According to DFT (PBEsol), ordered Sc₀.₈In₀.₂N in R3̄m, no. 166 (+2% biaxial strain in the (0001) plane) has a mean atomic volume of 11.8 Å³ per atom.

According to DFT (PBEsol), Sc2InGaAl2N6 in C2 (C2 order with 43% unlike pairs) has a mean atomic volume of 10.3 Å³ per atom.

According to PET-OMAD-S (machine-learned potential), PtTl₄ in Im3̄m, no. 229 (at 1 GPa) has a mean atomic volume of 27.4 Å³ per atom.

At the SevenNet-0 (machine-learned potential) level, NbWO₅ in Amm2, no. 38 (-1.2% biaxial strain in the (001) plane) shows a mean atomic volume of 14.0 Å³ per atom.

According to PBE+D3(BJ), ordered WS₁.₅Se₀.₅ in P3m1, no. 156 has a mean atomic volume of 18.0 Å³ per atom.

In the lab, unstrained LaSc3B4O12 (Cc) shows a volume of 11.10 Å³/atom (diffraction). At the PET-OMat-S (machine-learned potential) level, trigonal LaSc₃B₄O₁₂ (-3% uniaxial strain along [1-100]) shows a mean atomic volume of 11.3 Å³ per atom.

According to Stillinger-Weber (force field), Cd₆SSe₂Te₃ in Cm, no. 8 (-2.25% biaxial strain in the (001) plane) has a mean atomic volume of 29.4 Å³ per atom.

At the MACE-MPA-0 (machine-learned potential) level, Co3Ni4Cu3 in P3m1 (-1% biaxial strain in the (0001) plane) shows a mean atomic volume of 11.0 Å³ per atom.